DFT results

With r2SCAN with HSE06 band edges, we obtain for the V_Se defect in SrCuSeF [P4/nmm, No. 129] an E(0/+2) - E_VBM of 0.41 eV, an E_CBM - E(0/+2) of 2.08 eV, an E(-1/0) - E_VBM of 2.39 eV and an E_CBM - E(-1/0) of 0.10 eV. With r2SCAN, we obtain for a neutral Lu vacancy in LuMn4Al8 [I4/mmm] (Lu-rich) a defect formation energy without geometry optimisation of 4.04 eV and a net moment change of 0.0 μB. Calculations on the Li_i defect in lithium hexachloroniobate [R-3, No. 148] with r2SCAN+rVV10 with HSE06 band edges (remark: further charges may be stable; The perfect crystal gains by a distortion that a defect or a carrier set off in another calculation, so it is probably unstable at 0 K, and these numbers are for the undistorted form) yield a zero-phonon transition energy for hole capture by the q = 0 defect of 2.42 eV, a Franck–Condon relaxation energy on hole trapping by the 0 charge state of 0.56 eV, an average phonon energy for hole capture in charge state 0 of 41 meV, a Huang–Rhys factor (lower bound) for hole capture in the 0 charge state of 13.7, a classical energy barrier for hole capture by multiphonon emission at charge 0 of 1.55 eV and a free-to-bound emission peak (radiative hole capture, initial q = 0) of 1.86 eV. Calculations on arsenic triselenide [C2/m, No. 12] with r2SCAN+rVV10 yield a volume per atom of 24 Å³ per atom. As measured, As2Se3 (C2/m) has a volume of 23.13 Å³/atom (diffraction).